First-principles data

[DFT (PBE)] YNiC2 [Amm2]: calculated energy gap = 0.00 eV
[DFT (PBEsol)] La2AlGaO6 [P4/mmm], 1 + 1 superlattice: calculated energy gap = 3.36 eV
[PBE+D3] monoclinic K2CdPbPSb [Pm], 1 + 1 superlattice (remark: doubtful: the gap is so narrow that the bands may be crossed or inverted): calculated energy gap = 0.13 eV
[GW (G0W0 from PBE)] tetragonal Ba2ZrTiO6 [P4/mmm], 1 + 1 superlattice: calculated energy gap = 3.37 eV; vs measured: Ba2ZrTiO6 (alloy, Pm-3m): band gap = 3.3 eV (diffuse reflectance)
[DFT-LDA] tetragonal ZrScRu6C2 [P4/mmm], 1 + 1 superlattice: calculated energy gap = 0.00 eV
[vdW-DF] WSeTe, 2D slab, two layers, turned 180°, Te over a hollow: calculated energy gap = 0.82 eV
[PBE0] In2GaAlP4 [Cm]: calculated energy gap = 2.66 eV; vs measured: Al0.25Ga0.25In0.5P (alloy, F-43m): band gap = 2.25 eV (disordered alloy, at direct-indirect crossover composition)
[vdW-DF-cx] PdBrCl [R-3m], 2 + 2 superlattice: calculated energy gap = 0.00 eV
[DFT (PBE)] Rb2Li2SeS [P4mm], 1 + 1 superlattice: calculated energy gap = 2.59 eV
[PBEsol+D3(BJ)] BiSbSe2Te, 2D slab, two layers, parallel, Se over Se: calculated energy gap = 0.67 eV
[PBE+D3] tetragonal CaLa [P4/mmm], 3 + 3 superlattice: calculated energy gap = 0.00 eV
[HSE06@PBE] monoclinic Cd3ZnTe2Se2 [Pm]: calculated energy gap = 1.21 eV
[B3LYP] orthorhombic CuGaSeS [I2_12_12_1], 1 + 1 superlattice: calculated energy gap = 1.83 eV; vs measured: CuGaSeS (I-42d): band gap = 2.08 eV (experimental value quoted from Samanta)
[DFT (PBEsol)] tetragonal Pt2CuAl [P4/mmm]: calculated energy gap = 0.00 eV
[HSE06@PBE] monoclinic ordered In0.5Al0.5N [Cm]: calculated energy gap = 2.29 eV; vs measured: In0.5Al0.5N (alloy, wurtzite, P63mc): optical gap = 2.56 eV (film, sputtered on sapphire, degenerate n-type 10^20-10^21 cm-3, Burstein-Moss shifted)
[DFT (PBE)] CuAu-type In0.5Ga0.5P: calculated energy gap = 0.75 eV; vs measured: In0.5Ga0.5P (alloy, F-43m): band gap = 1.9 eV (298 K, direct, disordered, lattice-matched to GaAs, spectroscopic ellipsometry)
[DFT-LDA] rhombohedral SnCdSe2 [R-3m]: calculated energy gap = 0.00 eV
[HSE06 hybrid DFT] orthorhombic MnPtSe2 [Pmma]: calculated energy gap = 0.00 eV
[B3LYP] hexagonal ordered Cd0.5Zn0.5Se [P6_3mc]: calculated energy gap = 1.90 eV; vs measured: Cd0.5Zn0.5Se (alloy, F-43m): band gap = 2.1 eV (experimental value quoted from Adachi's 2009 compilation)
[HSE06 hybrid DFT] orthorhombic ordered Zr0.5Ti0.5O2 [P2_12_12]: calculated energy gap = 4.38 eV; vs measured: Zr0.5Ti0.5O2 (alloy, Pbcn): band gap = 3.65 eV (diffuse reflectance at room temperature)
[rev-vdW-DF2] tetragonal PbSnTeSe [P4/mmm]: calculated energy gap = 0.00 eV
[GW (G0W0 from PBE)] monoclinic NaAsSe2 [Cm]: calculated energy gap = 1.21 eV; vs measured: NaAsSe2 (Pc): band gap = 1.75 eV (powder, optical absorption edge)
[WC] Ca2Mg2As2IBr [Pmm2], 1 + 1 superlattice: calculated energy gap = 0.97 eV
[DFT (PBEsol)] EuIn2SiGe [P4mm], 1 + 1 superlattice: calculated energy gap = 0.00 eV